Simulation summary

According to DFT-PBEsol, Hf1 Li8 O6 [R-3, rhombohedral] has a unit-cell parameter a of 5.441 angstrom, a unit cell dimension c of 15.33 angstrom, a volumetric mass density of 4.181 g/cm^3, a nearest-neighbor distance averaged over all atoms of 1.926 angstrom and an average nearest-neighbor distance around Li (CN = 4) of 2.012 angstrom. At the optB88-vdW level, A15 Ti3Ir [Pm-3n, cubic] shows a density of states N(E) averaged over approximately E_F ± 0.4 eV of 1.284 states/eV per atom. According to DFT-PBEsol, face-centered cubic platinum (1 1 1) (15.9 Å film) has a density of states N(E) averaged over approximately E_F ± 0.2 eV of 1.876 states/eV per atom. According to DFT-PBE, Mo1 O9 W2 [Cmmm, orthorhombic] has an E_f of -2.1 eV per atom. According to DFT (r2SCAN), Pt2Si [P-62m] has a volume of 15 Å^3/atom. In experiments on Pt2Si (I4/mmm), the volume is 15.49 Å³/atom (diffraction). According to PET-OMat-S (machine-learned potential), a neutral vacancy on the As sublattice (site 2 of 5) in Al3 As5 Ga3 Sb1 [P3m1, trigonal] (48-atom cell, from the pure elements) has a formation energy E_f of 3.7 eV. According to PET-OMAD-S (machine-learned potential), the (11-20) surface of TiMoN2 [P-6m2] (5.7 Å film) has a surface energy per unit area of 2.3 J m⁻². At the DFT-PBEsol level, a neutral O vacancy (next to 1 Al and 1 Ta) in Sr3Al3Si2TaO14 [P321] (46-atom cell, from the pure elements) shows a formation energy E_f of 6.2 eV.